{"compound": "Ag2 Sc1", "space_group": "I4/mmm, No. 139", "system": "at the lattice parameters of ScCu₂", "method": "DFT (r2SCAN)", "calculated band-gap energy [eV]": 0.0}
{"compound": "Cu1 Hf1", "space_group": "Cm, No. 8", "method": "PW91", "calculated band-gap energy [eV]": 0.0}
{"compound": "wurtzite aluminium nitride", "system": "(112̄0) in-plane biaxial strain of -3%", "measured": "unstrained AlN (adamantine, P63mc): band gap = 6.2 eV (300 K)", "method": "PBEsol0", "calculated band-gap energy [eV]": 6.3}
{"compound": "Cu2 Mn3 O8 V1", "space_group": "R3̄m, No. 166", "method": "DFT (PBEsol)", "calculated band-gap energy [eV]": 0.0}
{"compound": "WTaSe2Te2", "space_group": "P-6m2", "system": "-0.8% uniaxial strain along [1-100]", "method": "vdW-DF-C09", "calculated band-gap energy [eV]": 0.0}
{"compound": "HfZr2O6", "space_group": "P-3m1", "method": "HSE06@PBE", "calculated band-gap energy [eV]": 5.5}
{"compound": "Ge5 Si5 Sn2", "space_group": "Pm, No. 6", "method": "DFT (PBEsol)", "calculated band-gap energy [eV]": 0.0}
{"compound": "In4Al2P3Sb3", "space_group": "P3m1", "method": "DFT (r2SCAN)", "calculated band-gap energy [eV]": 0.0}
{"compound": "Al2 C1 S1", "space_group": "R3m, No. 160", "system": "uniaxial strain ∥ [11̄00]: +1%", "method": "GW (G0W0@PBEsol)", "calculated band-gap energy [eV]": 1.7}
{"compound": "Mo1 O6 Re1", "space_group": "P4/mmm, No. 123", "system": "(001) in-plane biaxial strain of -1%", "method": "DFT-LDA", "calculated band-gap energy [eV]": 0.0}
{"compound": "Bi3 Sb1 Te6", "space_group": "R3m, No. 160", "system": "(0001) in-plane biaxial strain of +2%", "method": "PBE+D3(BJ)", "remark": "doubtful: the gap is so narrow that the bands may be crossed or inverted", "calculated band-gap energy [eV]": 0.1}
{"compound": "H2 Mo1 O6 Zr1", "space_group": "R3̄, No. 148", "method": "GW (G0W0@PBE)", "calculated band-gap energy [eV]": 2.3}
{"compound": "Ge1 In2 Sb2 Te7", "space_group": "P3m1, No. 156", "system": "at the lattice parameters of GeBi₂Sb₂Te₇", "method": "hybrid DFT (HSE06)", "calculated band-gap energy [eV]": 0.4}
{"compound": "HfZrO₄ (hafnium zirconate)", "space_group": "Pmmn, No. 59", "method": "DFT (PBE)", "calculated band-gap energy [eV]": 4.2}
{"compound": "YSc2AlN4", "space_group": "P1", "system": "P1 order with 50% unlike pairs", "method": "rev-vdW-DF2", "calculated band-gap energy [eV]": 0.4}
{"compound": "strontiofluorite (strontium difluoride)", "system": "(110) in-plane biaxial strain of +1%", "method": "GW (G0W0@PBE)", "calculated band-gap energy [eV]": 10.1}
{"compound": "CdSnO2", "space_group": "P4mm", "system": "at 1.5 GPa", "method": "LDA (VWN)", "calculated band-gap energy [eV]": 0.4}
{"compound": "Li2 Nb1 O6 Ta1", "space_group": "R3̄, No. 148", "system": "(0001) in-plane biaxial strain of -4.5%", "method": "HSE06@PBE", "calculated band-gap energy [eV]": 4.8}
{"compound": "Zn3InAlO6", "space_group": "R3m", "method": "DFT (PBEsol)", "calculated band-gap energy [eV]": 0.3}
{"compound": "Cu8 Hf1 Sc3", "space_group": "R3m, No. 160", "system": "at the lattice parameters of Sc₃HfIr₈", "method": "r2SCAN+SOC", "calculated band-gap energy [eV]": 0.0}
{"compound": "BaS₂ (barium disulfide)", "space_group": "Cmmm, No. 65", "measured": "BaS2 (C2/c): band gap = 2.7 eV (film, 295 K, optical transmission)", "method": "PBE0", "calculated band-gap energy [eV]": 2.7}
{"compound": "Hf2ZrTiS8", "space_group": "P2/m", "system": "-3% biaxial strain in the (001) plane, other dimensions held", "method": "DFT (PBE)", "remark": "doubtful: the gap is so narrow that the bands may be crossed or inverted", "calculated band-gap energy [eV]": 0.1}
{"compound": "Ca2ScNbO6", "space_group": "P4/mmm", "method": "AM05", "calculated band-gap energy [eV]": 1.3}
{"compound": "C1 Ge7", "space_group": "C2/m, No. 12", "method": "GFN1-xTB (tight binding)", "calculated band-gap energy [eV]": 0.0}
{"compound": "Sr2Ti2Bi2OF2", "space_group": "I4/mmm", "method": "LAK", "calculated band-gap energy [eV]": 0.0}
{"compound": "orthorhombic LaInO3", "space_group": "Pnma", "system": "+2% biaxial strain in the (001) plane, other dimensions held", "method": "PBEsol+D3", "calculated band-gap energy [eV]": 2.3}
{"compound": "SrPbHf2O6", "space_group": "Amm2", "method": "DFT (PBEsol)", "calculated band-gap energy [eV]": 3.4}
{"compound": "zincblende tin monocarbide", "space_group": "F4̄3m, No. 216", "system": "at 8 GPa", "method": "DFT (PBEsol)", "calculated band-gap energy [eV]": 0.9}
{"compound": "N3 Nb2 Ta1", "space_group": "P3̄m1, No. 164", "system": "at 2.5 GPa", "method": "vdW-DF", "calculated band-gap energy [eV]": 0.0}
{"compound": "N3 P1 W1", "space_group": "Amm2, No. 38", "method": "WC", "calculated band-gap energy [eV]": 0.0}
{"compound": "Mo1 Ni1 Pt1", "space_group": "Imm2, No. 44", "system": "uniaxial strain ∥ [001]: +2%", "method": "DFT (PBE)", "calculated band-gap energy [eV]": 0.0}
{"compound": "Al1 B1 N1 P1", "space_group": "P3m1, No. 156", "method": "GW (G0W0@PBE)", "calculated band-gap energy [eV]": 2.2}